compound  space group  theory  remark  result  measured
Cu2CdSiSe3S  Cm, No. 8  r²SCAN  -  lattice thermal conductivity along a at 300 K by the Boltzmann equation in r2SCAN 3.51 W/(m K); lattice thermal conductivity along b at 300 K by the Boltzmann equation in r2SCAN 3.37 W/(m K); lattice thermal conductivity along c at 300 K by the Boltzmann equation in r2SCAN 3.15 W/(m K); free path beyond which half of the heat is carried at 300 K by the Boltzmann equation in r2SCAN 144.3 nm; mean lattice thermal conductivity with one isotope of each element at 300 K by the Boltzmann equation in r2SCAN 3.30 W/(m K); share of the heat-carrying phonons' scattering that is by four-phonon collisions at 300 K by the Boltzmann equation in r2SCAN 13.4 %  -
perovskite LaWN3  -  r²SCAN  -  lattice thermal conductivity along a at 300 K by the Boltzmann equation in r2SCAN 7.83 W/(m K); lattice thermal conductivity along b at 300 K by the Boltzmann equation in r2SCAN 7.83 W/(m K); lattice thermal conductivity along c at 300 K by the Boltzmann equation in r2SCAN 6.93 W/(m K); free path beyond which half of the heat is carried at 300 K by the Boltzmann equation in r2SCAN 16.0 nm; mean lattice thermal conductivity with one isotope of each element at 300 K by the Boltzmann equation in r2SCAN 7.55 W/(m K); share of the heat-carrying phonons' scattering that is by four-phonon collisions at 300 K by the Boltzmann equation in r2SCAN 5.6 %  -
barium magnesium oxide BaMg2O3  Immm, No. 71  r²SCAN  -  lattice thermal conductivity along a at 300 K by the Boltzmann equation in r2SCAN 9.64 W/(m K); lattice thermal conductivity along b at 300 K by the Boltzmann equation in r2SCAN 11.16 W/(m K); lattice thermal conductivity along c at 300 K by the Boltzmann equation in r2SCAN 7.92 W/(m K); free path beyond which half of the heat is carried at 300 K by the Boltzmann equation in r2SCAN 12.2 nm; mean lattice thermal conductivity with one isotope of each element at 300 K by the Boltzmann equation in r2SCAN 9.77 W/(m K); share of the heat-carrying phonons' scattering that is by four-phonon collisions at 300 K by the Boltzmann equation in r2SCAN 6.9 %  -
ZnBe2Te3  Cc  r2SCAN+rVV10  -  lattice thermal conductivity along a at 300 K by the Boltzmann equation in r2SCAN 18.94 W/(m K); lattice thermal conductivity along b at 300 K by the Boltzmann equation in r2SCAN 16.70 W/(m K); lattice thermal conductivity along c at 300 K by the Boltzmann equation in r2SCAN 18.71 W/(m K); free path beyond which half of the heat is carried at 300 K by the Boltzmann equation in r2SCAN 236.6 nm; mean lattice thermal conductivity with one isotope of each element at 300 K by the Boltzmann equation in r2SCAN 19.68 W/(m K); share of the heat-carrying phonons' scattering that is by four-phonon collisions at 300 K by the Boltzmann equation in r2SCAN 7.5 %  -
orthorhombic ZnGeN2  Pna21  r²SCAN  -  lattice thermal conductivity along a at 300 K by the Boltzmann equation in r2SCAN 61.97 W/(m K); lattice thermal conductivity along b at 300 K by the Boltzmann equation in r2SCAN 63.68 W/(m K); lattice thermal conductivity along c at 300 K by the Boltzmann equation in r2SCAN 66.30 W/(m K); free path beyond which half of the heat is carried at 300 K by the Boltzmann equation in r2SCAN 464.1 nm; mean lattice thermal conductivity with one isotope of each element at 300 K by the Boltzmann equation in r2SCAN 69.09 W/(m K); share of the heat-carrying phonons' scattering that is by four-phonon collisions at 300 K by the Boltzmann equation in r2SCAN 3.7 %  -
HfOS  P213  r²SCAN  -  lattice thermal conductivity along a at 300 K by the Boltzmann equation in r2SCAN 9.01 W/(m K); lattice thermal conductivity along b at 300 K by the Boltzmann equation in r2SCAN 9.01 W/(m K); lattice thermal conductivity along c at 300 K by the Boltzmann equation in r2SCAN 9.01 W/(m K); free path beyond which half of the heat is carried at 300 K by the Boltzmann equation in r2SCAN 56.9 nm; mean lattice thermal conductivity with one isotope of each element at 300 K by the Boltzmann equation in r2SCAN 9.09 W/(m K); share of the heat-carrying phonons' scattering that is by four-phonon collisions at 300 K by the Boltzmann equation in r2SCAN 2.4 %  -
magnesium chromium selenide MgCr2Se4  Fd-3m, No. 227  r²SCAN  without scattering by spins  lattice thermal conductivity along a at 300 K by the Boltzmann equation in r2SCAN 13.01 W/(m K); lattice thermal conductivity along b at 300 K by the Boltzmann equation in r2SCAN 13.01 W/(m K); lattice thermal conductivity along c at 300 K by the Boltzmann equation in r2SCAN 13.01 W/(m K); mean lattice thermal conductivity with one isotope of each element at 300 K by the Boltzmann equation in r2SCAN 13.48 W/(m K); lattice thermal conductivity in its best direction at 300 K by the Boltzmann equation in r2SCAN 13.01 W/(m K)  -
2H-WS2  -  r2SCAN+rVV10  -  lattice thermal conductivity along a at 300 K by the Boltzmann equation in r2SCAN 200.30 W/(m K); lattice thermal conductivity along b at 300 K by the Boltzmann equation in r2SCAN 200.30 W/(m K); lattice thermal conductivity along c at 300 K by the Boltzmann equation in r2SCAN 3.87 W/(m K); free path beyond which half of the heat is carried at 300 K by the Boltzmann equation in r2SCAN 370.2 nm; mean lattice thermal conductivity with one isotope of each element at 300 K by the Boltzmann equation in r2SCAN 183.87 W/(m K); share of the heat-carrying phonons' scattering that is by four-phonon collisions at 300 K by the Boltzmann equation in r2SCAN 4.8 %  thermal conductivity 124 W/(m K) (in the basal plane, 295 K), thermal conductivity 2.9 W/(m K) (along c, 295 K, frequency-domain thermoreflectance)
Te2O5  P21, No. 4  r2SCAN+rVV10  -  lattice thermal conductivity along a at 300 K by the Boltzmann equation in r2SCAN 7.93 W/(m K); lattice thermal conductivity along b at 300 K by the Boltzmann equation in r2SCAN 9.81 W/(m K); lattice thermal conductivity along c at 300 K by the Boltzmann equation in r2SCAN 3.84 W/(m K); free path beyond which half of the heat is carried at 300 K by the Boltzmann equation in r2SCAN 50.3 nm; mean lattice thermal conductivity with one isotope of each element at 300 K by the Boltzmann equation in r2SCAN 7.05 W/(m K); share of the heat-carrying phonons' scattering that is by four-phonon collisions at 300 K by the Boltzmann equation in r2SCAN 7.8 %  -
Ba3(BO3)As  P63/mmc, No. 194  r2SCAN+rVV10  -  lattice thermal conductivity along a at 300 K by the Boltzmann equation in r2SCAN 2.10 W/(m K); lattice thermal conductivity along b at 300 K by the Boltzmann equation in r2SCAN 2.10 W/(m K); lattice thermal conductivity along c at 300 K by the Boltzmann equation in r2SCAN 1.53 W/(m K); free path beyond which half of the heat is carried at 300 K by the Boltzmann equation in r2SCAN 24.3 nm; mean lattice thermal conductivity with one isotope of each element at 300 K by the Boltzmann equation in r2SCAN 1.99 W/(m K); share of the heat-carrying phonons' scattering that is by four-phonon collisions at 300 K by the Boltzmann equation in r2SCAN 11.0 %  -
AsSe2  P21, No. 4  r2SCAN+rVV10  -  lattice thermal conductivity along a at 300 K by the Boltzmann equation in r2SCAN 1.10 W/(m K); lattice thermal conductivity along b at 300 K by the Boltzmann equation in r2SCAN 0.73 W/(m K); lattice thermal conductivity along c at 300 K by the Boltzmann equation in r2SCAN 1.22 W/(m K); free path beyond which half of the heat is carried at 300 K by the Boltzmann equation in r2SCAN 24.0 nm; mean lattice thermal conductivity with one isotope of each element at 300 K by the Boltzmann equation in r2SCAN 1.06 W/(m K); share of the heat-carrying phonons' scattering that is by four-phonon collisions at 300 K by the Boltzmann equation in r2SCAN 7.0 %  -
zinc-blende AlP  F-43m  r2SCAN+rVV10  -  lattice thermal conductivity along a at 300 K by the Boltzmann equation in r2SCAN 105.92 W/(m K); lattice thermal conductivity along b at 300 K by the Boltzmann equation in r2SCAN 105.92 W/(m K); lattice thermal conductivity along c at 300 K by the Boltzmann equation in r2SCAN 105.92 W/(m K); free path beyond which half of the heat is carried at 300 K by the Boltzmann equation in r2SCAN 219.3 nm; mean lattice thermal conductivity with one isotope of each element at 300 K by the Boltzmann equation in r2SCAN 105.92 W/(m K); share of the heat-carrying phonons' scattering that is by four-phonon collisions in r2SCAN with dispersion forces at 300 K 8.5 %  thermal conductivity 90 W/(m K) (zincblende, 298 K)
zirconium tin oxide ZrSnO4  Cmmm, No. 65  r²SCAN  -  lattice thermal conductivity along a at 300 K by the Boltzmann equation in r2SCAN 24.21 W/(m K); lattice thermal conductivity along b at 300 K by the Boltzmann equation in r2SCAN 25.82 W/(m K); lattice thermal conductivity along c at 300 K by the Boltzmann equation in r2SCAN 39.23 W/(m K); free path beyond which half of the heat is carried at 300 K by the Boltzmann equation in r2SCAN 63.0 nm; mean lattice thermal conductivity with one isotope of each element at 300 K by the Boltzmann equation in r2SCAN 30.60 W/(m K); share of the heat-carrying phonons' scattering that is by four-phonon collisions at 300 K by the Boltzmann equation in r2SCAN 3.7 %  -
ordered Cd0.75Zn0.25Se  I-42m, No. 121  r2SCAN+rVV10  -  lattice thermal conductivity along a at 300 K by the Boltzmann equation in r2SCAN 4.83 W/(m K); lattice thermal conductivity along b at 300 K by the Boltzmann equation in r2SCAN 4.83 W/(m K); lattice thermal conductivity along c at 300 K by the Boltzmann equation in r2SCAN 4.44 W/(m K); free path beyond which half of the heat is carried at 300 K by the Boltzmann equation in r2SCAN 129.7 nm; mean lattice thermal conductivity with one isotope of each element at 300 K by the Boltzmann equation in r2SCAN 4.76 W/(m K); share of the heat-carrying phonons' scattering that is by four-phonon collisions at 300 K by the Boltzmann equation in r2SCAN 26.0 %  -
Ga2GeSe  I-42d  r2SCAN+rVV10  -  lattice thermal conductivity along a at 300 K by the Boltzmann equation in r2SCAN 10.82 W/(m K); lattice thermal conductivity along b at 300 K by the Boltzmann equation in r2SCAN 10.82 W/(m K); lattice thermal conductivity along c at 300 K by the Boltzmann equation in r2SCAN 10.25 W/(m K); free path beyond which half of the heat is carried at 300 K by the Boltzmann equation in r2SCAN 92.8 nm; mean lattice thermal conductivity with one isotope of each element at 300 K by the Boltzmann equation in r2SCAN 10.91 W/(m K); share of the heat-carrying phonons' scattering that is by four-phonon collisions at 300 K by the Boltzmann equation in r2SCAN 10.2 %  -
MgCN2  R-3m  r²SCAN  -  lattice thermal conductivity along a at 300 K by the Boltzmann equation in r2SCAN 22.89 W/(m K); lattice thermal conductivity along b at 300 K by the Boltzmann equation in r2SCAN 22.89 W/(m K); lattice thermal conductivity along c at 300 K by the Boltzmann equation in r2SCAN 26.77 W/(m K); free path beyond which half of the heat is carried at 300 K by the Boltzmann equation in r2SCAN 21.4 nm; mean lattice thermal conductivity with one isotope of each element at 300 K by the Boltzmann equation in r2SCAN 25.09 W/(m K); share of the heat-carrying phonons' scattering that is by four-phonon collisions at 300 K by the Boltzmann equation in r2SCAN 28.8 %  -